Simulation summary

copper / DFT (r2SCAN) / volume: 11.5 Å³/atom; vs expt.: volume = 11.60 Å³/atom (diffraction)
IrNbS$_{4}$, two-dimensional (2D) nanosheet, constrained to the TaNbS$_{4}$ lattice / revPBE / ionization energy: 4.87 eV
layered alpha-lithium aluminate, biaxial ε$_{∥}$ = +1.5%, (0001) plane / PBEsol+D3(BJ) / volume: 8.2 Å³/atom; vs expt.: unstrained LiAlO2 (P41212): volume = 10.52 Å³/atom (diffraction)
Sn3SiO8 in Immm / DFT-PBEsol / hole mass (harmonic mean over directions): 1.375 m_e / shear modulus (Hill average): 90.33 GPa / Young's modulus (Hill average): 236.2 GPa / Poisson's ratio (Hill average): 0.308 / longitudinal speed of sound in a polycrystal: 7.129 km/s
magnesium fluoride in Pnma / DFT-PBE (remark: without LO-TO splitting) / top optical phonon: 500 cm-1; vs expt.: MgF2 (rutile, P42/mnm): highest zone-centre phonon = 511.2 cm⁻¹ (single crystal, 300 K, Raman spectroscopy)
Pb$_{6}$W$_{2}$O$_{10}$Br$_{3}$Cl in Amm2, under uniaxial strain of -1% in the [001] direction / DFT-PBE / mean electron mass: 1.59 m_e
HfZr in R$\bar{3}$m / DFT (r2SCAN) / longitudinal speed of sound in a polycrystal: 3.917 km/s / transverse speed of sound in a polycrystal: 2.014 km/s / elastic Debye temperature: 236.5 K
GeTiO3 in Amm2 / DFT-PBE / theoretical band gap: 2.12 eV
AuLi2AsS4 in P-42m / DFT-PBEsol / density: 4.215 g/cm³ / mean distance to the nearest neighbour: 2.291 Å / lattice constant a: 5.448 Å / lattice constant c: 5.495 Å / mean distance from the Li site to its 4 nearest neighbours: 2.407 Å
ScTeCl, two-dimensional (2D) nanosheet, constrained to the GaTeCl lattice / rSCAN / electron affinity: 5.27 eV
Pb$_{2}$CdSn$_{3}$Te$_{6}$ in P4/mmm, under uniaxial strain of -0.5% in the [110] direction / DFT-PBE / energy relative to the unstrained cell: 0.274 meV/atom / uniaxial stress, positive in tension: -0.533 GPa
In$_{2}$GaSeS$_{3}$ in P3m1, at 1.5 GPa / PBE+D3(BJ) / change in volume: -3.769 %
La3Ga in Pm-3m / PET-OMat-S (machine-learned potential) / volume: 30.1 Å³/atom
PbSiCSn in R3m, constrained to the GeSiCSn lattice / rev-vdW-DF2 / density of states within about 0.2 eV of the Fermi level: 0.307 states/eV per atom
CaSrSn$_{2}$O$_{6}$ in P4/mmm / DFT-PBEsol / density: 5.791 g/cm³ / mean distance to the nearest neighbour: 2.184 Å / lattice constant a: 4.044 Å / lattice constant c: 8.086 Å / mean distance from the Sn site to its 6 nearest neighbours: 2.022 Å
ZrNb4AlN6 in P3m1 / PET-OMat-S (machine-learned potential) / bulk modulus: 263 GPa
β-silicon nitride, biaxial ε$_{∥}$ = +3.6%, (0001) plane / DFT-PBEsol / strain normal to the (0001) plane: -1.235 %
HgBe$_{5}$Te$_{6}$ in Cm / DFT-PBEsol / hole mass (harmonic mean over directions): 0.277 m_e / shear modulus (Hill average): 33.35 GPa / Young's modulus (Hill average): 83.60 GPa / Poisson's ratio (Hill average): 0.254 / longitudinal speed of sound in a polycrystal: 4.149 km/s
Li$_{2}$TaVO$_{6}$ in R$\bar{3}$, constrained to the Li$_{2}$TaPO$_{6}$ lattice / DFT (r2SCAN) / hole mass (harmonic mean over directions): 0.625 m_e
TiW2 in P-3m1 / DFT-PBE / density of states within about 0.2 eV of the Fermi level: 1.044 states/eV per atom / mean Fermi velocity: 3.774 10⁵ m/s
Ir$_{2}$NbVO$_{8}$ in Pmmm / DFT-PBEsol / density of states within about 0.4 eV of the Fermi level: 0.430 states/eV per atom / spin polarisation near the Fermi level: 27.05 % / largest spin moment on one atom: 0.652 μB
YGaSe$_{2}$H$_{2}$ in Pmm2 / DFT-PBE / density of states within about 0.2 eV of the Fermi level: 0.453 states/eV per atom
fluorite-type lutetium dihydride in Fm$\bar{3}$m / DFT (r2SCAN) / density of states within about 0.2 eV of the Fermi level: 0.180 states/eV per atom / mean Fermi velocity: 7.737 10⁵ m/s
B2 ruthenium aluminide in Pm$\bar{3}$m, +1% biaxial strain parallel to (111), zero out-of-plane strain / DFT-PBEsol (remark: without LO-TO splitting) / top optical phonon: 319 cm-1
GaSbSe$_{3}$ in Pnma / PBEsol+D3(BJ)-ATM / mean electron mass: 0.33 m_e
CuPt-ordered GaAlAs2 in R3m, at 1 GPa / DFT-PBE (remark: without LO-TO splitting) / top optical phonon: 355 cm-1
MnPtNi2 in Pmm2, -1.6% biaxial strain in the (010) plane / DFT-PBE / net moment: 1.21 μB/atom
FeZn13 in C2/m, +1% biaxial strain in the (001) plane / DFT (r2SCAN) / lattice constant a: 10.72 Å / lattice constant b: 7.529 Å / lattice constant c: 4.978 Å / density: 7.630 g/cm³ / mean distance to the nearest neighbour: 2.533 Å / shortest distance from Fe to its first shell of neighbours: 2.489 Å; vs expt.: FeZn13 (C2/m): a = 10.862, b = 7.608, c = 5.061 Å (X-ray diffraction, on the paper's own axes); unstrained FeZn13 (monoclinic, C2/m): density = 7.18 g/cm³
gold / PBE+D3 / volume: 17.2 Å³/atom; vs expt.: volume = 16.88 Å³/atom (293 K, diffraction)
hexagonal gadolinium oxide in P$\bar{3}$m1 / DFT-PBE / shear modulus (Hill average): 40.06 GPa / Young's modulus (Hill average): 109.2 GPa / elastic constant C11: 225.2 GPa / elastic constant C12: 131.9 GPa / elastic constant C13: 89.66 GPa / elastic constant C33: 160.5 GPa; vs expt.: Gd2O3 (monoclinic, C2/m): shear modulus = 58 GPa (polycrystal, 293 K, zero porosity, read from graph); Gd2O3 (phase not stated): Young's modulus = 124 GPa (ceramic, containing about 2% Tb, sintered at 1500 C)
Ge$_{3}$Si$_{3}$N$_{8}$ in P$\bar{6}$, +3% biaxial strain parallel to (0001), zero out-of-plane strain / DFT-PBEsol / mean distance to the nearest neighbour: 1.798 Å / shortest distance from Si to its first shell of neighbours: 1.774 Å / longest distance from Si to its first shell of neighbours: 1.781 Å
2H-tantalum disulfide in P6$_{3}$/mmc / optB88-vdW / density of states within about 0.2 eV of the Fermi level: 0.770 states/eV per atom